Computed values

We ran LDA on WMoS<sub>2</sub>Se<sub>2</sub> in Cm, no. 8 (+1.5% isotropic strain within the (100) plane) (remark: doubtful) and found that its electron effective mass is 0.63 m_e. We ran LDA on YGaN<sub>2</sub> in R-3m, no. 166 and found that its electron effective mass is 0.40 m_e. We ran GGA-PBE on CdZnTe<sub>2</sub> in P-4m2, no. 115 (uniaxially strained by -1.6% along [001]) and found that its electron effective mass is 0.06 m_e. We ran GGA-PBEsol on Li2BiNbO6 in R3 (-1.5% biaxial strain in the (0001) plane, other dimensions held) and found that its electron effective mass is 0.77 m_e. We ran AM05 on Na<sub>2</sub>TaNbO<sub>6</sub> in R3, no. 146 (under biaxial strain of +2% in the (0001) plane, other dimensions fixed) and found that its electron effective mass is 0.74 m_e. Measurements on Si3N4 (amorphous) find an electron mass of 0.5 m_e (film, approximate value). When α-Si<sub>3</sub>N<sub>4</sub> (-0.5% isotropic strain within the (0001) plane) is calculated with GGA-PBEsol, the electron effective mass is 0.70 m_e. We ran RPBE on InAl5N6 in P3m1 and found that its electron effective mass is 0.41 m_e. In the lab, InGaP2 (alloy, F-43m) shows an electron mass of 0.092 m_e (film, optically detected cyclotron resonance). When InGaP<sub>2</sub> in P3m1, no. 156 is calculated with r²SCAN, the electron effective mass is 0.09 m_e. We ran r²SCAN on Mg<sub>3</sub>ZnO<sub>4</sub> in Pm-3m, no. 221 ([001], [110] shear strain component = +0.75%) and found that its electron effective mass is 0.30 m_e. When Mg3Y2P4 in P-43m (on the lattice of Mg3Y2As4) is calculated with r²SCAN, the electron effective mass is 0.47 m_e. We ran PBEsol+D3(BJ) on CsInBrF<sub>2</sub> in Imm2, no. 44 (remark: doubtful) and found that its electron effective mass is 0.61 m_e. When SiGe<sub>3</sub>O<sub>8</sub> in C2, no. 5 (+2% uniaxial deformation along [010], cell otherwise fixed) is calculated with r²SCAN, the electron effective mass is 0.50 m_e. We ran GGA-PBEsol on cubic perovskite CsMgF<sub>3</sub> (uniaxially strained by +1.5% along [111]) and found that its electron effective mass is 0.43 m_e. We ran GFN1-xTB (tight binding) on AgCu5I6 in Pm (+0.75% uniaxial strain along [010]) and found that its electron effective mass is 0.19 m_e. We ran LDA on AgTaO<sub>3</sub> in R-3c, no. 167 (uniaxially strained by +0.75% along [0001]) and found that its electron effective mass is 0.44 m_e. We ran PBEsol+D3 on CdSSe<sub>4</sub> in Pmn2<sub>1</sub>, no. 31 and found that its electron effective mass is 0.52 m_e.